{"compound": "Au2Sn(100) slab", "space_group": "No. 139", "system": "13.0 Å slab", "method": "r²SCAN", "vacuum work function [eV]": 4.6}
{"compound": "Li2SeO4", "space_group": "P4122", "method": "MACE-MPA-0+D3(BJ) (machine-learned potential)", "formation energy per atom [eV per atom]": -1.5, "lab value": "Li2SeO4 (R-3): formation enthalpy = -1127.7 kJ/mol (single crystal, 298.15 K, solution calorimetry)"}
{"compound": "Ca4PdIn", "space_group": "No. 15", "method": "GGA-PBEsol", "formation energy per atom [eV per atom]": -0.4}
{"compound": "ordered Mg0.5Zn0.5S(010) slab", "space_group": "No. 62", "system": "5.5 Å slab", "method": "r²SCAN+D3(BJ)-ATM", "remark": "doubtful: it includes the strain energy of another functional's geometry", "γ_surf [J/m^2]": 0.9}
{"compound": "ScNiCuSn", "space_group": "No. 216", "method": "GGA-PBEsol", "remark": "doubtful", "n at 589 nm": 3.067}
{"compound": "Ti6In2N(10-10) slab", "space_group": "No. 164", "system": "15.3 Å slab", "method": "HSE12s", "calculated energy gap [eV]": 0.0}
{"compound": "Cd2ZnSeTe2", "space_group": "Cmc21", "system": "(100) surface, 19.8 Å film", "method": "r²SCAN", "E_vac − E_CBM [eV]": 3.9}
{"compound": "Al4AsSb3", "space_group": "I-42m", "method": "HSE", "calculated energy gap [eV]": 1.7}
{"compound": "Cu4Zn5(110) slab", "space_group": "No. 139", "system": "11.2 Å slab", "method": "GGA-PBEsol", "remark": "doubtful", "D(E) averaged from about 0.2 eV below to about 0.2 eV above EF [states/eV per atom]": 0.248}
{"compound": "Ag3PSe4", "space_group": "No. 31", "system": "Au_Ag center (site 1 of 2), 16.7% Au doping", "method": "DD-PBE0", "calculated largest energy gap near the Fermi level [eV]": 1.061, "calculated E_LUMO − E_HOMO [eV]": 1.061}
{"compound": "Sb4O5Br2", "space_group": "No. 14", "method": "HSE", "calculated largest energy gap near the Fermi level [eV]": 3.324, "calculated E_LUMO − E_HOMO [eV]": 3.324, "lab value": "band gap = 3.4 eV (powder, UV-vis absorption edge)"}
{"compound": "BeCdZnTe3", "space_group": "P3m1", "system": "(11-20) surface, 4.3 Å film", "method": "r²SCAN", "E_vac − E_CBM [eV]": 2.9}
{"compound": "Ba2Pb2Hf3ZrO12", "space_group": "P-4m2", "method": "SevenNet-l3i5 (machine-learned potential)", "highest zone-center phonon frequency of the computed cell [cm-1]": 793.4}
{"compound": "Zr2ZnIn(100) slab", "space_group": "No. 139", "system": "8.7 Å slab", "method": "r²SCAN", "calculated energy gap [eV]": 0.0}
{"compound": "Ni5AsTe2", "space_group": "No. 139", "system": "2D sheet, layer count 1", "method": "rVV10", "D(E) averaged from about 0.2 eV below to about 0.2 eV above EF [states/eV per atom]": 0.827}
{"compound": "YCo2Ga2(100) slab", "space_group": "No. 129", "system": "4.0 Å slab", "method": "r²SCAN", "vacuum work function [eV]": 3.6}
{"compound": "Ba5SrO6", "space_group": "C2/m", "method": "r²SCAN+D3(BJ)-ATM", "remark": "doubtful", "CBM effective mass [m₀]": 0.51}
{"compound": "Sn5SSe4", "space_group": "C2/m", "system": "(100) surface, 12.1 Å film", "method": "PET-MAD-S 1.6 (machine-learned potential)", "remark": "doubtful: the cell, or its vacuum, may be too small for this result", "γ_surf [J/m^2]": 0.1}
{"compound": "Ba4Cu3Zn", "space_group": "Pmm2", "method": "HSE", "calculated energy gap [eV]": 0.0}
{"compound": "MgFe6P4", "space_group": "No. 187", "system": "Va_Fe^{0} center (4-fold site), 33-atom simulation cell", "method": "HSE", "remark": "doubtful: the average over energy may be far from the value at the Fermi level itself, and can even change the other way", "D(E) averaged from about 0.4 eV below to about 0.4 eV above EF [states/eV per atom]": 0.353}
{"compound": "Ti2AlO5(001) slab", "space_group": "No. 63", "system": "14.5 Å slab", "method": "GGA-PBEsol", "D(E) averaged from about 0.2 eV below to about 0.2 eV above EF [states/eV per atom]": 0.593}
{"compound": "ZrCu2Sn", "space_group": "No. 194", "system": "Cu_Sn^{0} center, 32-atom simulation cell", "method": "HSE", "D(E) averaged from about 0.4 eV below to about 0.4 eV above EF [states/eV per atom]": 0.167}
{"compound": "ordered Mg0.5Zn0.5O", "space_group": "No. 122", "system": "Li_Zn center, 12.5% Li-doped, under +0.75% (001) epitaxial strain", "method": "GGA-PBEsol", "remark": "doubtful: the moment doesn't fit the electron count, so bands are partly filled on this k-mesh", "net spin magnetic moment per cell [μ_B]": 0.871, "largest atomic spin magnetic moment [μ_B]": 0.078}
{"compound": "CaPdIn2", "system": "(001) surface slab, ~8 Å thick, outermost In replaced by Sn", "method": "r²SCAN-L", "calculated energy gap [eV]": 0.0}